- Sn₃S₂Se₄ (#156), +0.75% strain applied along the [1-100] axis: r2SCAN+D3(BJ) mh* (harmonic average over directions) 0.641 m_0, strain energy per atom 0.446 meV per atom, uniaxial stress (+ tensile, − compressive) 0.788 GPa
- VAlSe₃ (#155): DFT (PBEsol) volume 19.8 Å3/atom
- HfMo₃N₄ (#12), uniaxial ε_[100] = +3.6%, ε⊥ = 0: DFT (PBE) nearest-neighbor distance averaged over all atoms 2.214 Å, shortest bond length from Mo to its first coordination sphere 2.191 Å, distance from Mo to its farthest first-shell neighbor 2.289 Å
- Ba₂TiPbO₆ (#38): DFT (PBE) (remark: doubtful) mh* (harmonic average over directions) 1.357 m_0
- Ga₃NPAs (#156), ε_biax = +2.4% in the (11-20) plane, all other strains zero: PET-OMat-S (machine-learned potential) strain energy per atom 12.20 meV per atom, ⟨σ∥⟩ (tension positive) 4.060 GPa
- Mg₂H₂GeO₅ (#44): DFT-LDA calculated energy band gap 3.59 eV
- famatinite Cu₃SbS₄ (#121), ε_biax = +1.5% in the (001) plane, all other strains zero: r2SCAN meta-GGA strain energy per atom 4.058 meV per atom, ⟨σ∥⟩ (tension positive) 2.328 GPa
- ZnSnO₃ (#155), (0001)-plane biaxial strain: -2%: PBEsol+D3 strain energy per atom 9.534 meV per atom, ⟨σ∥⟩ (tension positive) -6.839 GPa
- Ga₃AlAs₃Sb (#8), +5.4% shear deformation between [010] and [100]: MACE-MPA-0 (machine-learned potential) strain energy per atom 4.888 meV per atom, stress in shear 1.179 GPa
- galena (PbS), (001)-plane biaxial strain: -0.75%: optB86b-vdW (remark: without LO-TO splitting) highest Γ-point phonon frequency 86 1/cm; vs expt.: unstrained PbS (Fm-3m): highest zone-centre phonon 65.04 cm⁻¹ (300 K, zone-centre TO phonon)
- MgGeO₃ (#155): DFT (PBE) c33 335.1 GPa, c44 92.66 GPa, ν (Hill average) 0.263, speed of sound (longitudinal, polycrystalline) 7.888 km/s, isotropic aggregate VS 4.476 km/s, Debye temperature from elastic wave velocities 688.0 K; vs expt.: MgGeO3 (ilmenite structure, R-3): longitudinal speed of sound 7.97 km/s (polycrystal), transverse speed of sound 4.21 km/s (polycrystal)
- ScSnSbTe₄, 2D sheet: DFT (PBEsol) a 4.235 Å, nearest-neighbor distance averaged over all atoms 2.967 Å, distance between the outermost atomic planes 10.74 Å
- YScN₂ (#8): PET-MAD-S 1.6 (machine-learned potential) isotropic aggregate VS 5.065 km/s, Debye temperature from elastic wave velocities 706.0 K
- ZrSiO4 (F-43m): DFT (PBE) volume 23.7 Å3/atom; vs expt.: ZrSiO4 (I41/amd): volume 10.88 Å³/atom (diffraction)
- zinc blende FeO, keeping the ZnO lattice: DFT (PBEsol) nearest-neighbor distance averaged over all atoms 1.974 Å, mean Fe-site bond distance (CN = 4) 1.974 Å
- In₂Al₂PBi₃ (#25): DFT (PBEsol) a 4.472 Å, unit-cell parameter b 8.916 Å, unit cell dimension c 6.289 Å, crystal density 6.236 g/cm³, nearest-neighbor distance averaged over all atoms 2.620 Å, shortest bond length from Bi to its first coordination sphere 2.735 Å